Simulation summary

Formula, Space group, Case, experimental value, Functional, Remark, Result
Li4PbO4, Cmcm, -, -, DFT-r2SCAN, -, vibrational free energy F_vib at T = 50 K 71 meV atom⁻¹; vibrational free energy F_vib at T = 100 K 70 meV atom⁻¹; vibrational free energy F_vib at T = 200 K 63 meV atom⁻¹; vibrational free energy F_vib at T = 298 K 49 meV atom⁻¹; vibrational free energy F_vib at T = 600 K -29 meV atom⁻¹; vibrational free energy F_vib at T = 1000 K -187 meV atom⁻¹
B2MgNi3, No. 181, -, -, DFT-r2SCAN, -, per-axis rms displacement of Mg atoms from equilibrium at 0 K 0.055 angstrom; per-axis rms displacement of Ni atoms from equilibrium at 0 K 0.038 angstrom; per-axis rms displacement of B atoms from equilibrium at 0 K 0.058 angstrom
AlCTi2, No. 166, -, "AlCTi2 (P63/mmc): bulk modulus 139.6 GPa (300 K, resonant ultrasound spectroscopy)", DFT-r2SCAN, -, frequency-pressure slope of the highest phonon mode 4.2 cm-1/GPa; mode Grüneisen parameter γ of the highest optical phonon 0.91; lowest Grüneisen parameter among modes from 50 cm-1 upward 0.74; K0 142 GPa
Tl2GeS3, P-1, -, -, r2SCAN+rVV10, -, E_form -0.50 eV atom⁻¹
La2O11Ti4, No. 15, electrons in the conduction band, -, HSE06 + spin-orbit coupling, "The electrons are so heavy that they may hop rather than move in bands, which the calculation assumes", Seebeck coefficient S at T = 900 K and doping concentration 1e+18 cm⁻³ -800 μV K⁻¹; Seebeck coefficient S at T = 900 K and doping concentration 1e+19 cm⁻³ -602 μV K⁻¹; Seebeck coefficient S at T = 900 K and doping concentration 1e+20 cm⁻³ -404 μV K⁻¹; Seebeck coefficient S at T = 900 K and doping concentration 1e+21 cm⁻³ -204 μV K⁻¹
FeO12P3TiZn, No. 161, -, -, r2SCAN+U and HSE06, -, largest longitudinal piezoelectric stress constant 0.21 C/m²; maximum longitudinal piezoelectric strain coefficient 1.3 pC/N; maximum shear piezoelectric coefficient d 1.2 pC/N; absolute hydrostatic piezoelectric constant dh 0.6 pC/N; maximum longitudinal piezoelectric voltage coefficient 13.9 mV m/N; square of the maximum thickness-mode electromechanical coupling factor 0.2 %
TiFe4Si3, P4/mmm, holes, -, r2SCAN + spin-orbit coupling, "The undoped crystal's own electrons and holes change the coefficient by 10 μV/K or more up to 10¹⁹ per cm³ at 300 K, up to 10²⁰ at 600 K and up to 10²⁰ at 900 K, and the second set's often at heavier doping and lower temperature too. Those values hang on the gap, and on giving electrons and holes the same relaxation time. HSE06 gives these bands a gap of 1.10 eV", Seebeck coefficient S at room temperature and doping concentration 1e+18 cm⁻³ 223 μV K⁻¹; Seebeck coefficient S at room temperature and doping concentration 1e+19 cm⁻³ 222 μV K⁻¹; Seebeck coefficient S at room temperature and doping concentration 1e+20 cm⁻³ 111 μV K⁻¹; Seebeck coefficient S at room temperature and doping concentration 1e+21 cm⁻³ 32 μV K⁻¹
HgGa4P4Se, R3m, holes, -, HSE06 + spin-orbit coupling, -, peak τ-scaled power factor σS²/τ at room temperature under the constraint abs(S) ≥ 100 μV K⁻¹ 2.6 ×10¹⁰ W/(m K² s); peak τ-scaled power factor σS²/τ at 600 K under the constraint abs(S) ≥ 100 μV K⁻¹ 7.2 ×10¹⁰ W/(m K² s)
F2NiO4, No. 29, -, -, r2SCAN+rVV10, without LO-TO splitting, highest optical phonon frequency at Γ 1528 1/cm
Ag2CdO4, No. 88, at 600 K, -, DFT-r2SCAN, -, lattice contribution to the thermal conductivity 3.2 W m-1 K-1; lattice contribution to thermal conductivity in the isotopically pure limit 3.3 W m-1 K-1; lattice contribution to the thermal conductivity with 100 nm grains 2.7 W m-1 K-1; lattice component of thermal diffusivity 1.0 mm²/s; volumetric heat capacity at constant volume 3.15 MJ/(m³ K); heat-capacity-weighted relative anharmonic linewidth (% of phonon frequency) 3.6
Sc4NbRu5, P4/mmm, -, -, DFT-r2SCAN, -, Tc with μ* = 0.10 0.00 K; Tc with μ* = 0.16 0.00 K
γ-erbium(III) hydride, -, -, -, DFT-HSE06, -, ni at room temperature 3.1e+17 cm⁻³; ni at 600 K 3.5e+18 cm⁻³; ni at 900 K 1e+19 cm⁻³
indium antimonate, No. 14, -, -, DFT-r2SCAN, without LO-TO splitting, highest optical phonon frequency at Γ 770 1/cm
As2AuLa2O, No. 12, positive charge carriers (holes), -, HSE06 + spin-orbit coupling, -, maximum PF/τ at room temperature 4.9 ×10¹⁰ W/(m K² s); maximum PF/τ at 600 K 13 ×10¹⁰ W/(m K² s); maximum PF/τ at 900 K 19 ×10¹⁰ W/(m K² s)
BiInNi2O6, No. 146, at 600 K, -, r2SCAN+U, -, cutoff frequency for 50% of the phonon heat transport in 100 nm grains 73 1/cm; cutoff frequency for 90% of the phonon heat transport in 100 nm grains 154 1/cm
silicon oxide phosphate, No. 148, at 600 K, -, DFT-r2SCAN, -, lattice contribution to the thermal conductivity 4.6 W m-1 K-1; lattice contribution to thermal conductivity in the isotopically pure limit 4.6 W m-1 K-1; lattice contribution to the thermal conductivity with 100 nm grains 3.5 W m-1 K-1; lattice component of thermal diffusivity 1.6 mm²/s; volumetric heat capacity at constant volume 2.85 MJ/(m³ K); heat-capacity-weighted relative anharmonic linewidth (% of phonon frequency) 2.4
AgAlF6Ni, No. 163, -, -, r2SCAN+U, -, per-axis rms displacement of Ag atoms from equilibrium at 298 K 0.122 angstrom; per-axis rms displacement of Ni atoms from equilibrium at 298 K 0.102 angstrom; per-axis rms displacement of Al atoms from equilibrium at 298 K 0.100 angstrom; per-axis rms displacement of F atoms from equilibrium at 298 K 0.124 angstrom
Ga2HgSe2, No. 166, -, -, r2SCAN + spin-orbit coupling, -, ni at 900 K 1.2e+16 cm⁻³
monazite-type LaAsO4, P21/c, -, -, DFT-r2SCAN, -, static dielectric constant 13.3
CaInPd, No. 62, -, -, DFT-r2SCAN, -, free-carrier plasma frequency 4.4 eV; root-mean-square Fermi velocity 0.61 ×10⁶ m/s; logarithmic average phonon frequency ω_log 11 meV; coupling-weighted RMS phonon energy 13 meV; λ⟨(ħω)²⟩ 52 meV²; median phonon energy weighted by α²F(ω)/ω 10 meV
rhodium(IV) fluoride, No. 43, at 600 K, -, DFT-r2SCAN, -, wavenumber below which vibrational modes carry 50% of the heat current 47 1/cm; wavenumber below which vibrational modes carry 90% of the heat current 100 1/cm
Ca3SnH2, Cmcm, -, -, DFT-r2SCAN, -, maximum phonon wavenumber 1129 1/cm; highest zone-center longitudinal optical phonon frequency 1129 1/cm; ⟨ωph⟩ 423 1/cm; equivalent Debye temperature for the first phonon frequency moment 811 K; largest gap in the vibrational density of states (VDOS) 620 1/cm; zero-point energy correction 78.7 meV atom⁻¹
niobium diphosphide, No. 12, -, -, HSE06 + spin-orbit coupling, -, undoped electrical conductivity over relaxation time along the third principal axis at room temperature 6.5 ×10¹⁸ per Ω m s; undoped electrical conductivity over relaxation time along the third principal axis at 600 K 8.2 ×10¹⁸ per Ω m s; undoped electrical conductivity over relaxation time along the third principal axis at 900 K 11 ×10¹⁸ per Ω m s
YPdAl, Pnma, -, -, DFT-r2SCAN, -, TCR at room temperature 0.36 % per K; specific electrical resistance at 77 K 6.0 micro-ohm cm; resistivity of a 8 nm nanowire along the most favorable of the three axes at room temperature 39 micro-ohm cm; current-weighted electron mean free path at room temperature 6.3 nm; Drude lifetime τD at room temperature 12 fs; electron thermal conductivity ke at room temperature (WF law) 21 W m-1 K-1
double perovskite LiO6OsSm2, -, -, -, DFT-r2SCAN, -, E_form -2.71 eV atom⁻¹
Ag2BaGeSe4, No. 23, -, -, r2SCAN+rVV10, -, maximum phonon wavenumber 289 1/cm; highest zone-center longitudinal optical phonon frequency 289 1/cm; ⟨ωph⟩ 122 1/cm; equivalent Debye temperature for the first phonon frequency moment 234 K; largest gap in the vibrational density of states (VDOS) 58 1/cm; zero-point energy correction 22.7 meV atom⁻¹
PaPt5, F-43m, -, -, DFT-r2SCAN, -, maximum phonon wavenumber 273 1/cm; ⟨ωph⟩ 108 1/cm; equivalent Debye temperature for the first phonon frequency moment 207 K; largest gap in the vibrational density of states (VDOS) 23 1/cm; zero-point energy correction 20.1 meV atom⁻¹; gravimetric heat capacity at constant volume (298 K) 0.120 J/(g K)
KOH·4H2O, No. 14, -, -, r2SCAN+rVV10, without LO-TO splitting, highest optical phonon frequency at Γ 3679 1/cm
Ba4O12TiZr3, No. 123, -, -, DFT-r2SCAN, -, percent a-axis strain at 1% volumetric strain 0.33; linear strain along c (%) per 1% increase in volume 0.33
CeO6Ti2, No. 15, positive charge carriers (holes), -, r2SCAN + spin-orbit coupling, -, Seebeck coefficient S at room temperature and doping concentration 1e+18 cm⁻³ 722 μV K⁻¹; Seebeck coefficient S at room temperature and doping concentration 1e+19 cm⁻³ 524 μV K⁻¹; Seebeck coefficient S at room temperature and doping concentration 1e+20 cm⁻³ 328 μV K⁻¹; Seebeck coefficient S at room temperature and doping concentration 1e+21 cm⁻³ 152 μV K⁻¹
AgAuS2, No. 12, -, -, r2SCAN+rVV10, -, volume per atom 20.0 Å³ per atom
L21 Co2MnSi, -, at 600 K, -, DFT-r2SCAN, -, Λ_median of heat-carrying phonons 12 nm; median heat-carrier speed 3.3 km s⁻¹; median τph (heat carriers) 4.4 ps